Simulation summary

hexagonal SiO2 (P6322), biaxially strained by -1.5% in the (11-20) plane by DFT-PBE (remark: doubtful: the cell may not be fully relaxed) => electron effective mass m* 0.56 m_0 [experiment: SiO2 (amorphous): electron mass = 0.5 m_e (film, tunnelling effective mass, thermally grown thin oxide, Fowler-Nordheim tunnelling)]
orthorhombic TaWN2 (Pmm2), biaxially strained by +1.5% in the (100) plane by DFT (r2SCAN) => density of states within about 0.2 eV of the Fermi energy 0.399 states/eV per atom, average electron speed at the Fermi level 4.950 10⁵ m/s
monoclinic Li4Co3OF8 (Cm), biaxially strained by +1% in the (100) plane by SevenNet-0 (machine-learned potential) => strain energy 0.734 meV per atom, average in-plane stress (σxx + σyy)/2 (tensile > 0) 1.159 GPa
trigonal ordered AlAs0.5Sb0.5 (P3m1) by PET-OMat-S (machine-learned potential) => volume per atom 26.8 Å³ per atom
SnSSe (I212121) by HSE06@PBE => theoretical band gap Eg 2.42 eV [experiment: SnSSe (alloy, P-3m1): band gap = 1.59 eV (nanostructure, diffuse reflectance)]
orthorhombic KCu2TaSe4 (Ama2), biaxially strained by +1% in the (010) plane by DFT-PBEsol => theoretical Eg (direct) 1.645 eV
cubic PbTiO3 (Pm-3m), started as Pmmm by B3LYP => theoretical Eg (direct) 3.185 eV
dhcp Pd (P63/mmc) by AM05 => density of states within about 0.2 eV of the Fermi energy 2.183 states/eV per atom, average electron speed at the Fermi level 2.385 10⁵ m/s, ΔE relative to I4/mmm -29.23 meV per atom
orthorhombic Ga3P2As (Imm2) by DFT (r2SCAN) (remark: doubtful: it includes the strain energy of another functional's geometry) => formation energy per atom -0.50 eV atom⁻¹
W2Mo2S7Te (P3m1) by PET-OMAD-S+D3(BJ) (machine-learned potential) (remark: without LO-TO splitting) => ω_max(Γ) 459 cm^-1
cubic ordered CdS0.75Se0.25 (P-43m), [110] axis strained by +2%, remaining dimensions unchanged by DFT-PBE => electron effective mass m* 0.09 m_0
LiBiCl4, free-standing 2D crystal by HSE06@PBE => theoretical Eg (direct) 4.134 eV